Simulation summary

[r2SCAN meta-GGA] monoclinic NaLaGeS4 (#4): computed band gap = 2.88 eV
[r2SCAN meta-GGA] rhombohedral NaTaO3 (sodium tantalate) (#161): static permittivity = 87.7 [measured: NaTaO3 (Pnma): static permittivity 113.8 (polycrystal, microwave measurement at 3.52 GHz)]
[HSE06 hybrid DFT] rhombohedral Ga2Se3 (gallium(III) selenide) (#160): computed least direct gap = 1.97 eV [measured: Ga2Se3 (α, sphalerite, F-43m): smallest direct gap 2.1 eV]
[r2SCAN meta-GGA] orthorhombic Dy3Hg2CdSn2 (#63): energy of formation = -0.61 eV per atom
[HSE06+D3] rhombohedral Zn2P2Se6 (zinc phosphorus triselenide) (#148): computed band gap = 2.37 eV
[r2SCAN meta-GGA] hexagonal Zr7Sn (#187): net moment = 0.00 μB per atom
[r2SCAN meta-GGA] orthorhombic Ti3MoB2 (#38): density = 5.82 g/cm³, cohesive energy = 5.91 eV/atom, states at Fermi level = 0.787 per eV per atom
[r2SCAN meta-GGA] monoclinic Tl2CaZrS4 (#15): volume = 25.1 Å³ per atom
[PBE with spin-orbit coupling, by independent particles and with the shift to HSE06's gap, at long wavelengths] orthorhombic TlBi3O4I2 (#38), gap: HSE06, wavelength: 1550, thickness: 500: long-wave refractive index by independent particles with spin-orbit coupling = 2.67, long-wave birefringence by independent particles with spin-orbit coupling = 0.231
[phonons alone in PBEsol, at 300 K] rhombohedral Lu2ThS (#166): mean free path of electrons at 300 K = 3.9 nm
[r2SCAN+rVV10 with independent particles and G0W0's gap, at 230 nm] rhombohedral AlSbO3 (#148): birefringence at 230 nm, if that lies below the direct gap = 0.226, refractive index at 230 nm, if that lies below the direct gap = 2.23
[HSE06 hybrid DFT] orthorhombic AgHg2AsO4 (#55): computed least direct gap = 1.86 eV
[DFT (PBEsol)] monoclinic Y2ScIrCl3 (#11): volume = 24.5 Å³ per atom
[r2SCAN+rVV10] GeSiAs2O7 (P1): net moment = 0.00 μB per atom
[r2SCAN+rVV10] rhombohedral RbHfSe2 (#166): net moment = 0.00 μB per atom
[r2SCAN+rVV10] Sb2S3 (P21/m): volume = 24.7 Å³ per atom [measured: Sb2S3 (Pnma): volume 24.25 Å³/atom (diffraction)]
[r2SCAN meta-GGA] hexagonal ZnAl (#194): mean ε2 of the transitions between bands from 800 to 2500 nm = 91.6, mean absorption of a small sphere in water from 700 to 1350 nm = 1.1 μm² per μm³, mean absorption of a small sphere in water from 400 to 700 nm = 3.2 μm² per μm³
[r2SCAN meta-GGA] monoclinic Li2(N3)Cl (#12): energy of formation = -0.79 eV per atom
[r2SCAN+rVV10] TlSbS2 (P2/c): volume = 26.8 Å³ per atom [measured: TlSbS2 (P-1): volume 26.66 Å³/atom (diffraction)]
[r2SCAN meta-GGA] monoclinic Tc4Pt2H (#8): volume = 12.7 Å³ per atom
[HSE06 hybrid DFT] tetragonal Li2CdSiTe4 (#121): computed band gap = 2.12 eV
[r2SCAN meta-GGA] hexagonal TlBi2 (#191): share of sunlight that a flat surface absorbs = 25 %, plasmonic quality −ε1/ε2 at 250 nm = 1.33, reflectance at 250 nm = 67 %, transmittance of daylight through a film 10 nm thick = 28 %, contrast of the reflectance between polarisations at 250 nm = 0 points
[r2SCAN meta-GGA] tetragonal ScNi4Be8 (#139): spin polarisation of the current, negative for the minority spin = 0.0 %, lowest plasma frequency of any direction = 4.50 eV, highest plasma frequency of any direction = 6.09 eV, resistivity times mean free path = 9.1 10⁻¹⁶ Ω m², product of resistivity and mean free path along the best axis = 6.8 10⁻¹⁶ Ω m², resistivity times mean free path, along the worst axis = 10.9 10⁻¹⁶ Ω m²
[r2SCAN+rVV10] 4H-tin disulfide, temperature: 300: lattice thermal conductivity in r2SCAN with dispersion forces at 300 K in the best direction = 14.9 W/(m K), mean lattice thermal conductivity with one isotope of each element at 300 K by the Boltzmann equation in r2SCAN = 10.79 W/(m K), share of the heat-carrying phonons' scattering that is by four-phonon collisions at 300 K by the Boltzmann equation in r2SCAN = 5 %, free path beyond which half of the heat is carried at 300 K by the Boltzmann equation in r2SCAN = 55.6 nm